Simulation summary

AuC$_{2}$Rb (P4$_{2}$/mmc) by PET-OMAD-S (machine-learned potential) => E$_{form}$ 0.28 eV atom⁻¹
LiTaFeSn (F-43m) by MACE-MPA-0 (machine-learned potential) => E$_{form}$ -0.16 eV atom⁻¹
Cs$_{2}$LaN$_{4}$Re (I$\bar{4}$) by SevenNet-0+D3(BJ) (machine-learned potential) => E$_{form}$ -0.74 eV atom⁻¹
RhGe (Pnma) by PET-MAD-S 1.6 (machine-learned potential) => E$_{form}$ -0.57 eV atom⁻¹; vs experiment: formation enthalpy = -113.8 kJ/mol (direct synthesis calorimetry)